Sn (tin) in Fm-3m, no. 225 by DFT (PBEsol) → density of states within about 0.2 eV of the Fermi level 0.530 states/eV per atom, mean Fermi velocity 15.04 10⁵ m/s
ordered Cu3Sn0.5Ge0.5 in Pmm2, no. 25 by optB88-vdW → volume 14.4 Å³/atom
NbGaC2 in P6_3mc, no. 186, +3% (11-20) biaxial strain by LAK → calculated band gap 0.45 eV
ordered W0.5Mo0.5S2 in Pm, no. 6, (001) biaxial strain, ε∥ = +2.25%, ε⊥ = 0 by HSE06@PBE → calculated band gap 1.15 eV [lab value: unstrained W0.5Mo0.5S2 (alloy, P63/mmc): band gap = 1.4 eV (photoluminescence at ambient conditions)]
ordered Hf0.25Zr0.75O2 in P-42m, no. 111 by PET-OMat-S (machine-learned potential) → volume 11.5 Å³/atom
Al9ZnMnW in P-6m2, no. 187 by SevenNet-0 (machine-learned potential) → formation energy -0.13 eV/atom
Zr3TiO8 in Amm2, -1.5% uniaxial strain along [100] by DFT (PBE) → volume 11.2 Å³/atom
BaMnSb2 in I4/mmm, -2.4% biaxial strain in the (001) plane by DFT (PBE) (remark: not the ground state) → strain normal to the (001) plane 2.371 %